- Rb2Sr(O2)2 [I-42d]: DFT-r2SCAN theoretical band gap 2.8 eV
- cubic NaMgAs [F-43m]: DFT-HSE06 theoretical band gap 1.7 eV
- LuBiTa2O8 [C2]: DFT-HSE06 theoretical band gap 4.5 eV
- trigonal Ti2VC3 [P-3m1]: DFT-r2SCAN theoretical band gap 0.0 eV
- CeGd2As3 [P-3m1]: DFT-r2SCAN theoretical band gap 0.0 eV
- monoclinic BaLa2Cl8 [C2/m]: DFT-r2SCAN theoretical band gap 4.4 eV
- MgBe2F6 [C2]: r2SCAN0 theoretical band gap 11.1 eV
- orthorhombic KCu2NbSe4 [Ama2]: DFT-HSE06 theoretical band gap 2.2 eV
- NdSmN2 [R-3m]: r2SCAN+rVV10 (remark: 4f levels left out) theoretical band gap 0.1 eV
- orthorhombic KCr2F6 [F222]: r2SCAN+U theoretical band gap 1.4 eV
- orthorhombic CsBaLuTe3 [Cmcm]: DFT-PBE theoretical band gap 1.8 eV
- monoclinic calcium carbide [C2/m]: DFT-HSE06 theoretical band gap 3.9 eV
- 1T-tin disulfide: DFT-HSE06 theoretical band gap 2.3 eV [expt.: band gap = 2.34 eV (indirect absorption edge at 5-300 K)]
- orthorhombic BaRu3Sn6 [Cmcm]: DFT-r2SCAN theoretical band gap 0.0 eV
- cubic aluminum niobate [F-43m]: DFT-r2SCAN theoretical band gap 5.5 eV
- tetragonal Cs2CuMnF6 [I4/mmm]: r2SCAN+U theoretical band gap 0.9 eV
- monoclinic Te7Br2 [C2/m]: rev-vdW-DF2 theoretical band gap 0.0 eV
- NaTaF6 [Fm-3m]: DFT-HSE06 theoretical band gap 8.7 eV
- cubic barium selenite [Fm-3m]: DFT-HSE06 theoretical band gap 5.3 eV
- cubic KNaCaPb [F-43m]: DFT-HSE06 theoretical band gap 0.5 eV
- orthorhombic potassium triselenide [Pnma]: DD-r2SCANH with spin-orbit coupling theoretical band gap 2.2 eV
- orthorhombic lead hydroxide [Fdd2]: DFT-PBE theoretical band gap 3.6 eV
- tetragonal ScZr2Sb [P42/mmc]: DFT-r2SCAN theoretical band gap 0.0 eV
- tetragonal BaPtSn2As [I4mm]: DFT-PBE theoretical band gap 0.0 eV